[r²SCAN0] tetragonal YOF [P4/nmm]: mean atomic volume = 13.2 Å³/atom; vs experiment: YOF (R-3m): volume = 13.10 Å³/atom (diffraction)
[GGA-PBE] Ba3Ni4Sb6 [C2/m]: magnetic moment per atom = 0.00 μ_B/atom